Computed values

When zinc-blende gallium mononitride (No. 216) is calculated with SevenNet-0 (machine-learned potential), the VRH shear modulus G is 85.05 GPa, the Hill Young's modulus EH is 221.0 GPa, the elastic constant C11 is 248.1 GPa, the elastic constant C12 is 151.1 GPa, the elastic constant C44 is 123.8 GPa and the Poisson's ratio from the Hill-averaged bulk and shear moduli is 0.299. As measured, GaN (F-43m) has a C11 of 285 GPa (4.7 K, picosecond acoustics). As measured, GaN (F-43m) has a Young's modulus of 293 GPa (film, Berkovich nanoindentation), a C12 of 149 GPa (film, 515 nm, 295 K, surface Brillouin scattering) and a C44 of 157.7 GPa (film, 515 nm, 295 K, surface Brillouin scattering). As measured, GaN (P63mc) has a shear modulus of 123 GPa (isotropic average of measured elastic constants) and a Poisson's ratio of 0.183 (298 K).

We ran PBE+D3(BJ) on ZrSSe (No. 156) and found that its VRH shear modulus G is 26.90 GPa, its Hill Young's modulus EH is 65.31 GPa, its elastic constant C11 is 124.5 GPa, its elastic constant C12 is 25.25 GPa and its elastic constant C13 is 9.42 GPa.